| Formula | Symmetry | Case | observed | Functional | Remark | Result |
|---|---|---|---|---|---|---|
| CdZnTe₂ (cadmium zinc telluride) | P3m1, trigonal | - | - | Stillinger-Weber (force field) | - | cell volume per atom 31.0 Å3/atom |
| Pb₂AlNbO₆ (lead aluminum niobium oxide) | P4/mmm, tetragonal | - | - | PBEsol | doubtful | electron effective mass 0.41 mₑ |
| CsGeFI₂ | P4/mmm, tetragonal | - | - | PBEsol | - | elastic stiffness coefficient c13 15.68 GPa; elastic stiffness coefficient c33 72.44 GPa; elastic stiffness coefficient c44 14.58 GPa; isotropic Poisson ratio (VRH) 0.273; polycrystalline longitudinal sound velocity 3.172 km/s; S-wave velocity of the polycrystalline material 1.773 km/s |
| intermetallic Mo₃Ru₃Co | R3m, rhombohedral | -1.5% biaxial strain in the (0001) plane | - | PET-OMat-S (machine-learned potential) | - | strain energy 10.22 meV/atom; ⟨σ_∥⟩ (tension positive) -7.959 GPa |
| GaSbSe₂Te | - | sheet, +4.5% biaxial strain in its plane | - | PBE | without LO-TO splitting | ω_max(Γ) 187 1/cm |
| cubic Ag₂O | - | -1.6% biaxial strain in the (001) plane | unstrained Ag2O (Pn-3m): band gap 1.2 eV | B3LYP | - | calculated E_g 1.54 eV |
| alpha-Bi₂Se₃ | - | - | bulk modulus 53 GPa (rhombohedral tetradymite, 300 K, high-pressure powder XRD) | PET-OMat-S+D3(BJ) (machine-learned potential) | - | bulk elastic modulus 39 GPa |
| Mo₂ZrN₃ (molybdenum zirconium nitride) | P3̄m1, trigonal | - | - | PBE | - | theoretical density 8.418 g/cm^3; mean nearest-neighbor separation 2.173 angstrom; cell length a 2.996 angstrom; average of the 6 shortest interatomic distances from the Mo site 2.180 angstrom |
| ScTe (scandium telluride) | P6₃/mmc, hexagonal | - | volume 24.71 Å³/atom (293 K, diffraction) | PBEsol | - | cell volume per atom 24.4 Å3/atom |
| YBiIn₂O₆ (yttrium bismuth indium oxide) | P3̄m1, trigonal | +3% biaxial strain in the (0001) plane | - | PBEsol | - | electron effective mass 0.55 mₑ |
| PbSiGe₂ | P4̄m2, tetragonal | on the lattice of SnSiGe2 | - | PET-OMat-S (machine-learned potential) | - | lowest zone-center optical phonon frequency (negative if imaginary) 37.53 1/cm |
| Al₂B₂N₃As | Pmm2, orthorhombic | - | - | r²SCAN | doubtful: it includes the strain energy of another functional's geometry | formation energy per atom -0.10 eV atom⁻¹ |